r2SCAN run on YHf3N4 [P63/mmc], interstitial Be (remark: with one N atom pushed out of its site) finished: change in cell volume induced by one extra beryllium atom = 17.4 Å3
the study of doping limits (r²SCAN+rVV10, against HSE06's band edges) run on monoclinic ordered AgTe0.5S1.5 [#9] finished: n-type pinning energy below the CBM = 0.63 eV
r2SCAN run on cubic Ni7GaSi16 [#225], (111) slab, without spin polarization finished: surface energy = 0.95 J/m^2
r²SCAN+rVV10 run on ScCo3C [Pm-3m], (100) surface finished: surface energy = 2.51 J/m^2
HSE06 run on cubic Ga4As3N [#215] finished: theoretical energy gap = 0.00 eV
vdW-DF3-opt2 run on half-Heusler ZrPdSn finished: average volume per atom = 21.3 Å³ per atom; vs experiment: volume 21.05 Å³/atom (diffraction)
r2SCAN run on pyrochlore neodymium zirconate (remark: 4f moments left out) finished: magnetic moment = 0.00 Bohr magnetons per atom
r2SCAN run on monoclinic Ta2Cr2C3 [#12], (001) slab finished: surface energy = 2.08 J/m^2
HSE06 run on trigonal CaAs2O6 [#162] finished: magnetic moment = 0.00 Bohr magnetons per atom
r²SCAN+rVV10 run on orthorhombic NaCuHf2Se5 [#63] finished: theoretical energy gap = 0.73 eV
r2SCAN run on orthorhombic Pd2Te [#62], (210) slab finished: Ead (intact H2S, r2SCAN) = -0.37 eV
r2SCAN run on hexagonal SmFe4Co [#187], (21-30) slab finished: surface energy = 1.97 J/m^2
RPBE run on tetragonal RuIr3 [#139], (112) slab finished: RPBE-calculated hydrogen adsorption energy ΔE_H* = -0.36 eV, RPBE-calculated adsorption energy E_ads for OH = 0.49 eV, RPBE ΔΔE_ads (H − OH) = -0.85 eV
r²SCAN+rVV10 run on monoclinic Pb2TeO5 [#15], (110) slab finished: surface energy = 0.63 J/m^2
r2SCAN run on TlSc15Ta16O64 [C2] finished: mass density = 7.08 g cm⁻³, decomposition energy (negative if stable) = 2 meV atom⁻¹, atomisation energy per atom = 7.27 eV/atom
r2SCAN run on rhombohedral Ba3Y4O9 [#155] finished: mass density = 5.55 g cm⁻³, decomposition energy (negative if stable) = 24 meV atom⁻¹, atomisation energy per atom = 6.47 eV/atom